Task: estimate the PBEsol result for CoTa₄W₅ (P4/mmm, #123).
Answer: V/N 15.9 Å³/atom

Q: What does PBEsol give for Cu₄MgP₂ (R3̄m, #166) (+1% strain applied along the [112̄0] axis)?
A: The V/N is 13.4 Å³/atom.

Q: What does LDA give for C (R3̄m, #166) (-1% strain applied along the [0001] axis)?
A: The V/N is 8.8 Å³/atom.
Measurements on unstrained C (Fd-3m) find a volume of 5.67 Å³/atom (diffraction).

Task: estimate the TM result for F₆TlU (R3̄, #148).
Answer: V/N 16.0 Å³/atom

Task: estimate the r2SCAN result for N₄Nb₃Ta (Cm, #8).
Answer: V/N 10.7 Å³/atom

Q: What does r2SCAN give for LuScNb2Si2 (Pmma)?
A: The V/N is 19.2 Å³/atom.

Task: estimate the PBEsol result for CsF₆Tc (R3̄m, #166).
Answer: V/N 18.4 Å³/atom

Task: estimate the vdW-DF-cx result for Li2AgIn (F-43m).
Answer: V/N 17.7 Å³/atom
Measurements on it find a volume of 17.74 Å³/atom (diffraction).